Computed values

chalcopyrite copper indium sulfide (I$\bar{4}$2d) | rev-vdW-DF2 | lattice constant a: 5.544 Å | lattice constant c: 11.177 Å [lab value: a = 5.528, c = 11.08 Å (chalcopyrite, 298 K)]
Na$_{3}$Sn$_{2}$ClF$_{6}$ (R$\bar{3}$c) | DFT-LDA | formation energy: -2.53 eV/atom
Rh2Si (Pnma) | r²SCAN+D3 | volume: 12.9 Å³/atom
chalcopyrite ZGP (I$\bar{4}$2d) | BEEF-vdW (remark: without LO-TO splitting) | highest zone-center phonon: 372 cm-1 [lab value: highest zone-centre phonon 399 cm⁻¹ (optical phonon spectroscopy)]
Zn$_{2}$MoO$_{4}$(TeO$_{3}$) (P2$_{1}$), at the r2SCAN geometry | G0W0 from r²SCAN | calculated least direct gap: 5.78 eV
xenotime thulium orthophosphate | r²SCANh (remark: the highest polar mode's) | TO phonon at Γ: 1084 cm⁻¹
Tl2212 (I4/mmm) | DFT (PBE) | longitudinal speed of sound: 4.37 km/s | transverse speed of sound: 2.43 km/s | Debye temperature: 323 K [lab value: Debye temperature 255 K (calorimetric, low-temperature limit)]
tetragonal BaC2 (I4/mmm) | r²SCAN0 | volume: 23.0 Å³/atom
chalcopyrite cadmium germanium phosphide (I$\bar{4}$2d), at the r2SCAN geometry | DD-r²SCANH with spin-orbit coupling | calculated band gap: 1.70 eV [lab value: band gap 1.72 eV (chalcopyrite)]
hexagonal yttrium indium oxide (P6$_{3}$cm) | B3LYP | lattice constant a: 6.336 Å | lattice constant c: 12.353 Å [lab value: a = 6.26, c = 12.249 Å (diffraction)]
K3B6O10Cl (R3m) | DFT (PBE) | lattice constant a: 10.159 Å | lattice constant c: 9.083 Å [lab value: a = 10.075, c = 8.864 Å (296 K, diffraction)]
Ta$_{2}$AlC MAX phase (P6$_{3}$/mmc) | r²SCAN+D3 | elastic constant C33: 361 GPa | elastic constant C44: 168 GPa | elastic constant C66: 114 GPa
wolframite InTaO4 (P2/c), on the r2SCAN structure | RPA | bulk modulus: 202 GPa [lab value: bulk modulus 179 GPa (wolframite)]
claudetite (As2O3) (P21/c) | PET-OMat (a learned potential that was trained on PBE), at its own relaxed structure and not DFT's | volume: 18.5 Å³/atom [lab value: volume 16.56 Å³/atom (diffraction)]
scheelite-type zirconium germanate | PBE0 | calculated least direct gap: 6.74 eV
Li$_{2}$Pd$_{3}$B (P4$_{3}$32) | PBE+D3 | lattice constant a: 6.717 Å [lab value: a = 6.7 Å (polycrystal, electron diffraction)]
YCu2 (Imma) | MS2 | volume: 17.4 Å³/atom [lab value: volume 18.07 Å³/atom (diffraction)]
rock-salt calcium telluride | DFT (PBEsol) | elastic constant C33: 93.5 GPa | elastic constant C44: 18.7 GPa | elastic constant C66: 18.7 GPa
rhombohedral praseodymium aluminate | vdW-DF3-opt2 | elastic constant C33: 409 GPa | elastic constant C44: 124 GPa | elastic constant C66: 110 GPa
LuNiSi$_{3}$ (Cmmm) | r2SCAN meta-GGA | lattice constant a: 3.886 Å | lattice constant b: 20.737 Å | lattice constant c: 3.885 Å
hexagonal lutetium manganite (P6$_{3}$cm) | HSE06+D3 | calculated least direct gap: 2.72 eV [lab value: LuMnO3 (P63cm): smallest direct gap 1.5 eV (film, direct Tauc plot)]
Ag3CuS2 (I41/amd), on the r2SCAN structure | HSE06 with spin-orbit coupling | calculated least direct gap: 0.95 eV [lab value: optical gap 1.05 eV (jalpaite, I41/amd, optical reflectance)]
IrGe (Pnma) | DFT (PBE) | volume: 16.0 Å³/atom [lab value: volume 15.37 Å³/atom (diffraction)]
Sr2(VO)3(SeO3)5 (Pnma) | revPBE (remark: it relaxed far from the starting structure) | spin moment of V: 0.67 μB
Cs$_{2}$MgGe$_{3}$Se$_{8}$ (P2$_{1}$2$_{1}$2$_{1}$), after r2SCAN+rVV10 structural relaxation | PBE0 | calculated band gap: 3.17 eV [lab value: band gap 2.04 eV (orthorhombic)]
EuGa$_{2}$Se$_{4}$ (Fddd) | PBE0 | calculated band gap: 3.02 eV
L12 scandium trialuminide | r²SCAN+rVV10 | volume: 17.0 Å³/atom
trititanic acid (C2/m) | vdW-DF2 | volume: 12.4 Å³/atom [lab value: volume 11.31 Å³/atom (300 K, diffraction)]
cubic yttria (Ia$\bar{3}$) | PBE+D3 | volume: 14.9 Å³/atom [lab value: volume 14.87 Å³/atom (diffraction)]
magnesium tetraboride (Pnma) | r²SCAN0 | lattice constant a: 5.445 Å | lattice constant b: 4.362 Å | lattice constant c: 7.407 Å [lab value: a = 5.464, b = 4.428, c = 7.472 Å (diffraction, on the paper's own axes)]
alpha-chromium(III) oxide | RPBE | elastic constant C33: 304 GPa | elastic constant C44: 133 GPa | elastic constant C66: 89.6 GPa [lab value: C33 362 GPa (single crystal), C44 159 GPa (eskolaite, 298 K)]
Cs2W3O9(TeO3) (P63) | HSE06 hybrid DFT | calculated band gap: 4.14 eV